[PBE+D3(BJ)] ordered Hf0.5Zr0.5S2 (P2/m), +1% biaxial strain in the (100) plane: computed smallest direct gap = 0.916 eV
[DFT (PBEsol)] ZrSrO3 (Imma), -2.4% biaxial strain in the (001) plane: computed smallest direct gap = 3.517 eV
[DFT (PBEsol)] MoSTe, sheet, -1.5% biaxial strain in its plane: computed smallest direct gap = 1.590 eV
[HSE06@PBE] Janus SnSSe, +2.4% biaxial strain in the (0001) plane: computed smallest direct gap = 1.317 eV
[WC] InAlN2 (P3m1), -0.75% uniaxial strain along [0001]: computed smallest direct gap = 1.050 eV; vs measured: Al0.5In0.5N (alloy, wurtzite, P63mc): optical gap = 2.56 eV (film, sputtered on sapphire, degenerate n-type 10^20-10^21 cm-3, Burstein-Moss shifted)
[optB88-vdW] AuCl (P42/ncm): computed smallest direct gap = 1.623 eV
[GFN1-xTB (tight binding)] ZrSe3 (P21/m), +0.75% uniaxial strain along [100] (remark: doubtful: the gap is so narrow that the bands may be crossed or inverted): computed smallest direct gap = 0.513 eV
[PBE+D3+SOC] PbSrAsBr (Pmm2): computed smallest direct gap = 0.956 eV
[PBE+D3(BJ)] alpha-GaN: computed smallest direct gap = 1.732 eV; vs measured: band gap = 3.39 eV (300 K)
[HSE06@PBE] H2ZrTeO6 (R-3), at 8 GPa: computed smallest direct gap = 5.398 eV
[HSE06@PBE] γ-GaSe, +1.6% biaxial strain in the (0001) plane (remark: doubtful: the step to a band edge, which was taken from another method's bands, may not hold here): computed smallest direct gap = 0.861 eV; vs measured: unstrained GaSe (R3m): band gap = 2.0 eV
[DFT (PBE)] Ga3Sc4BN8 (Pm): computed smallest direct gap = 2.316 eV
[HSE06 hybrid DFT] Sn2Sc2Ca (P4mm) (remark: doubtful: the step to a band edge, which was taken from another method's bands, may not hold here): computed smallest direct gap = 0.598 eV
[HSEsol] Zn3S2Te (P3m1), -2% biaxial strain in the (0001) plane: computed smallest direct gap = 1.144 eV
[DFT-LDA] 4H-Ge (P63/mmc), started as P63/mmc (remark: doubtful: the gap is so narrow that the bands may be crossed or inverted): computed smallest direct gap = 0.107 eV
[GW (G0W0 from PBE)] arsenopyrite (FeAsS), +2.25% shear strain between [100] and [010]: computed smallest direct gap = 1.095 eV; vs measured: unstrained FeAsS (P21/c): band gap = 0.78 eV
[HSE06@PBE] SnSO4 (Pnma), at 6 GPa: computed smallest direct gap = 5.043 eV
[PBE0] SiSe2 (Ibam): computed smallest direct gap = 3.278 eV
[LAK] HfSiC2 (Cm): computed smallest direct gap = 1.281 eV
[PBE0@PBE] SnGeSi2O8 (C2), +1% biaxial strain in the (010) plane: computed smallest direct gap = 6.120 eV
[DFT-LDA] 2H-WTe2 (P63/mmc): computed smallest direct gap = 0.992 eV
[DFT (PBEsol)] Ga3SbN4 (Cm), on the lattice of Ga3AlN4: computed smallest direct gap = 1.150 eV
[MS2] BiNbLi2O6 (R-3): computed smallest direct gap = 1.970 eV
[GW (G0W0 from PBE)] In3GaSe2S2 (P3m1), -3% biaxial strain in the (0001) plane: computed smallest direct gap = 1.908 eV